Cs2TlCrF6 in Fm-3m | GGA-PBEsol | bulk modulus 41 GPa
InGa₃Al₄N₈ in R3m | HSE06 | calculated smallest direct gap 2.425 eV
NbOBrI₂ in C2/m, -0.5% (010) biaxial strain | r2SCAN+D3(BJ) | mean electron mass 2.20 m_e
MnFePt2Ni4 in Pmm2, +0.8% biaxial strain in the (001) plane | CHGNet 0.3.0 (machine-learned potential) | volume 12.5 Å³/atom
antiperovskite Sc3InN in Pm-3m, at 1.5 GPa | GGA-PBEsol | density of states within about 0.2 eV of the Fermi level 0.453 states/eV per atom
Na₃ClBr₂ in P3̄m1 | LDA | mean electron mass 0.32 m_e
Ta₂TiWCo₈ in P4̄m2 | EAM (force field) | volume 13.0 Å³/atom
ScAl₆GaN₈ in P3m1 | LDA | mean electron mass 0.94 m_e
Ir₅Co₇ in P3m1 | HSE06 (remark: not the ground state; doubtful: it includes the strain energy of another functional's geometry) | energy of formation -0.04 eV/atom
beta-berlinite (AlPO₄) | r²SCAN | energy of formation -2.92 eV/atom; vs measured: AlPO4 (P3221): formation enthalpy = -1734 kJ/mol (298.15 K, HF solution calorimetry of Juza et al.)
PtCuAl₂ in Cmme | GGA-PBEsol (remark: without LO-TO splitting) | top optical phonon 407 cm-1
C₄Se₆ in P2₁/c | rVV10 | hole mass (harmonic mean over directions) 1.354 m_e | shear modulus (Hill average) 5.29 GPa | Young's modulus (Hill average) 14.31 GPa | Poisson's ratio (Hill average) 0.353